Computed values

When Fe2PdRu (P4/mmm) (-2.4% uniaxial strain along [100]) is calculated with MACE-MPA-0 (machine-learned potential), the mean atomic volume is 14 Å3/atom.
We ran DFT (PBEsol) on AgCr4InSe8 (F-43m) (-0.75% biaxial strain in the (111) plane) and found that its DOS within ~0.4 eV of EF is 0.122 states/eV per atom, its spin polarization near the Fermi level is 50.06 %, its largest on-site spin moment is 2.768 Bohr magnetons, its strain energy Es is 0.956 meV per atom and its ⟨σ∥⟩ (tension positive) is -0.930 GPa.
We ran r2SCAN meta-GGA on BiCd3P (Cmme) (remark: doubtful) and found that its DOS within ~0.2 eV of EF is 0.285 states/eV per atom.
We ran DFT (PBE) on FeO2Pb (P4/mmm) and found that its DOS within ~0.2 eV of EF is 0.538 states/eV per atom, its average band velocity magnitude at EF is 3.093 10⁵ m/s, its spin polarization near the Fermi level is -72.91 % and its largest on-site spin moment is 2.781 Bohr magnetons.
We ran DFT (PBEsol) on AlMo6Pt (Pm-3) (+1.5% uniaxial strain along [111]) and found that its lattice constant a is 4.949 Å, its density ρ is 10.93 g/cm3, its mean nearest-neighbour distance is 2.512 Å, its shortest Al nearest-neighbour distance is 2.745 Å, its first-shell Al bond distance (max.) is 2.768 Å and its mean transverse strain ε_trans is -0.485 %.
We ran DFT (PBEsol) on Be2F6Zn (C222) and found that its directional harmonic mean hole mass ⟨1/mh*⟩⁻¹ is 3.664 m0.
When PdPt3 (P4/mmm) is calculated with PW91, the calculated band gap is 0.0 eV.
When HfO5W (I4mm) (at 20 GPa) is calculated with DFT (PBE), the calculated min. direct gap is 1.440 eV.
We ran PBE+D3(BJ) on NbS8W3 (Pmm2) (+0.5% biaxial strain in the (010) plane) and found that its lattice constant a is 3.205 Å, its cell parameter along the b axis is 11.96 Å, its cell parameter along the c axis is 5.560 Å, its density ρ is 7.018 g/cm3, its mean nearest-neighbour distance is 2.416 Å and its shortest S nearest-neighbour distance is 2.406 Å.
When CsCl-type TiZn (+1.6% biaxial strain in the (001) plane) is calculated with PET-MAD-S 1.6 (machine-learned potential), the mean atomic volume is 15 Å3/atom.
Experimentally, TiRu (Pm-3m) has a formation enthalpy of -154 kJ/mol (calorimetry). When B2 TiRu (Pm-3m) is calculated with DFT (PBEsol), the E_f is -0.7 eV/atom.
When CFe3Zn (Pm-3m) (-0.8% biaxial strain in the (001) plane) is calculated with DFT (PBEsol), the DOS within ~0.2 eV of EF is 0.685 states/eV per atom, the spin polarization near the Fermi level is -69.23 %, the largest on-site spin moment is 1.468 Bohr magnetons, the strain energy Es is 2.229 meV per atom and the ⟨σ∥⟩ (tension positive) is -4.402 GPa.
When GeI3Tl (R3m) (-0.8% uniaxial strain along [0001]) is calculated with HSE06@PBE, the calculated min. direct gap is 1.254 eV.
We ran DFT (PBE) on As4CdSY4 (R3m) (-1% uniaxial strain along [0001]) and found that its directional harmonic mean hole mass ⟨1/mh*⟩⁻¹ is 1.763 m0, its strain energy Es is 0.377 meV per atom and its uniaxial stress σ (positive in tension) is -0.342 GPa.
We ran BLYP on Sc7V (P-6m2) and found that its magnetic moment is 0.2 μB per atom.
When HgCdSTe (R3m) is calculated with DFT-LDA, the E_f is -0.3 eV/atom.